1. trigonal Co$_{7}$Rh$_{5}$ in P3m1, silver-for-rhodium substitution (site 4 of 5), x_Ag = 6.67%: HSE06 maximum atom-resolved spin moment 2.301 Bohr magnetons
2. monoclinic WNiCa$_{2}$O$_{6}$ in P2$_{1}$/c: PBEsol maximum atom-resolved spin moment 1.556 Bohr magnetons; vs expt.: ordered moment 1.94 μB (for Ni, at 10 K, by neutron diffraction, on a powder)
3. (100) tetragonal Cu$_{2}$USi$_{2}$ surface in I4/mmm, slab thickness = 5.8 Å: PBEsol (remark: doubtful: the result may have an error that comes from the set-up or the analysis) maximum atom-resolved spin moment 2.218 Bohr magnetons
4. (010) orthorhombic VZnO$_{3}$ surface in Cmcm, slab thickness = 10.2 Å: PBEsol maximum atom-resolved spin moment 0.776 Bohr magnetons
5. BaCoO2 in P3121, (10-10) surface, 16.4 Å film: HSE06 maximum atom-resolved spin moment 2.563 Bohr magnetons
6. tetragonal AlSr$_{2}$BaO$_{4}$F in I4/mcm, bismuth-for-strontium substitution, substitution level 1/8: HSE06 (remark: doubtful) maximum atom-resolved spin moment 0.205 Bohr magnetons
7. (100) monoclinic AuMnO$_{3}$ surface in P2$_{1}$/m, slab thickness = 13.3 Å: LDA+U (remark: not the ground state) maximum atom-resolved spin moment 3.796 Bohr magnetons
8. rhombohedral SnFeLa$_{2}$O$_{6}$ in R$\bar{3}$: r2SCAN+rVV10 (remark: not the ground state) maximum atom-resolved spin moment 3.543 Bohr magnetons
9. trigonal MnSrCs$_{2}$Br$_{6}$ in P$\bar{3}$m1: PBEsol maximum atom-resolved spin moment 4.475 Bohr magnetons
10. (001) cubic FeYF$_{6}$ surface in Fm$\bar{3}$m, slab thickness = 8.2 Å: HSE06 maximum atom-resolved spin moment 4.122 Bohr magnetons
11. cubic CrCaNaH$_{6}$ in F$\bar{4}$3m: optB86b-vdW maximum atom-resolved spin moment 2.758 Bohr magnetons
12. (10$\bar{1}$0) rhombohedral MnTl$_{2}$GeCl$_{6}$ surface in R$\bar{3}$, slab thickness = 8.3 Å: LDA (remark: not the ground state) maximum atom-resolved spin moment 4.660 Bohr magnetons
13. Ca2MnBr6 in C2/m: optPBE-vdW maximum atom-resolved spin moment 4.419 Bohr magnetons
14. (100) monoclinic Cr$_{2}$Sr$_{3}$O$_{8}$ surface in C2, slab thickness = 4.3 Å: HSE06 maximum atom-resolved spin moment 0.824 Bohr magnetons
15. (001) monoclinic VTiO$_{4}$ surface in C2/m, slab thickness = 6.2 Å: PBEsol maximum atom-resolved spin moment 0.512 Bohr magnetons
16. MgCrF6 in R-3: r²SCAN maximum atom-resolved spin moment 1.728 Bohr magnetons